Simulation summary

pyrite-type OsS2 (Pa-3) was studied in GGA-PBE, where its atomic volume equals 15.1 Å3/atom. As measured, it has a volume of 14.79 Å³/atom (diffraction).